Simulation summary

Within r²SCAN, Li4Sr3Si2N6 (C2/m) is found to have a V/N of 12.2 A^3/atom.
In experiments on YB4 (P4/mbm), the volume is 10.16 Å³/atom (diffraction). Within GGA-PBE, YB4 (P4/mbm) is found to have a V/N of 10.2 A^3/atom.